Calculated properties

HfSnPtTe6 (P3m1, #156) by SCAN+rVV10 -> mean density of states in a window of roughly ±0.2 eV centred on E_F 0.305 states/eV per atom
Rb2SrSn2S4 (C2/m, #12), biaxially strained by +1% in the (001) plane by HSE06 -> a-axis lattice constant 18.02 angstrom, b-axis length 4.173 angstrom, unit-cell edge length c 8.431 angstrom, calculated density 3.662 g/cc, average nearest-neighbor distance 2.761 angstrom, shortest S–neighbor distance in the first coordination shell 2.499 angstrom
Co4RhNiAl6 (Imm2, #44), uniaxial strain ε = +0.5% along [001] by r2SCAN -> mean density of states in a window of roughly ±0.4 eV centred on E_F 0.345 states/eV per atom, spin polarisation near the Fermi level 37.93 %, maximum atom-resolved spin moment 0.705 μ_B
Rh2CoNiAl4 (R-3m, #166) by PBEsol -> mean density of states in a window of roughly ±0.2 eV centred on E_F 0.672 states/eV per atom
Mg3Si2GeP6 (C2, #5) by SevenNet-l3i5 (machine-learned potential) -> bulk modulus B 67 GPa
PtPd2Tl (P4/mmm, #123) by PET-OMat-S (machine-learned potential) -> volume 17.1 Å3/atom
Ce2IrRh5B2 (I4/mmm, #139) by PBEsol -> spin polarisation near the Fermi level 17.56 %, maximum atom-resolved spin moment 0.067 μ_B
Na2AlScTe4 (P2/m, #10) by PET-OMat-S (machine-learned potential) -> Hill shear modulus 19.06 GPa, modulus of elasticity (Hill average) 47.97 GPa, Poisson's ratio (Voigt–Reuss–Hill average) 0.259, polycrystalline longitudinal sound velocity 3.591 km s⁻¹, v_t (polycrystal) 2.049 km s⁻¹, elastic-constant Debye temperature T_D 221.4 K
AgCdAlTe3 (Cm, #8) by HSE06 -> shortest Cd–neighbor distance in the first coordination shell 2.810 angstrom, first-shell Cd bond distance (max.) 2.881 angstrom
BaZrSn2O6 (P4mm, #99) by PBEsol+U -> conduction-band effective mass 0.54 m0
Cd4GeSiO8 (P2/m) by HSE06 -> calculated minimum direct band gap 2.432 eV, orientationally averaged effective hole mass (harmonic average) 2.112 m0
PtGe (P6_3/mmc, #194) by PBEsol -> volume 16.9 Å3/atom [expt.: PtGe (Pnma): volume = 16.14 Å³/atom (diffraction)]
W2SSe3 (P3m1, #156) by LDA (VWN) -> calculated band gap 0.87 eV
Cd2Hg3S2Te3 (Imm2, #44), at a pressure of 6 GPa by PET-OMAD-S (machine-learned potential) -> volume 22.4 Å3/atom
Nb6AgAu3 (Amm2) by PBEsol -> bulk modulus B 188 GPa
Ag4Ir5 (I4/mmm, #139) by MACE-MPA-0 (machine-learned potential) -> bulk modulus B 173 GPa
Ag4Ga4Se7Te (P3m1, #156) by rev-vdW-DF2 -> formation energy per atom -0.06 eV atom⁻¹
Ir3Pt2Al5 (P4/mmm, #123) by r2SCAN -> mean density of states in a window of roughly ±0.2 eV centred on E_F 0.232 states/eV per atom
In5AsAlP7 (R3m, #160), biaxially strained by -1% in the (0001) plane by r2SCAN -> strain perpendicular to the (0001) plane 0.576 %
Mg6Cd2Zn4Te3Se9 (Pm, #6), in the Mg6Cd2Zn4Te3S9 lattice by PBE0 -> strong optical absorption onset E_onset at 10 μm⁻¹ 4.099 eV, optical reflectance for 589 nm light 18.87 %, n(589 nm) 2.536, absorption index k at 589 nm 0.004, n(193 nm) 3.200, absorption index k at 193 nm 1.881
TiTa2Nb6 (P-31m, #162) by PBEsol -> mean density of states in a window of roughly ±0.2 eV centred on E_F 1.353 states/eV per atom
Ag4Fe2Sn2Se7S (Pm, #6), at a pressure of 4 GPa by OFR2 -> net magnetic moment μ 0.00 μ_B/atom
C3NH5I, freestanding sheet, in the C3NH5Br lattice by r2SCAN (remark: without LO-TO splitting) -> maximum zone-center phonon frequency (no LO-TO splitting) 3193 cm-1
Hf2Ti2MoIr3 (I-4m2, #119), (001)-plane biaxial strain: +1%, cell clamped out of plane by PBEsol -> calculated band gap 0.00 eV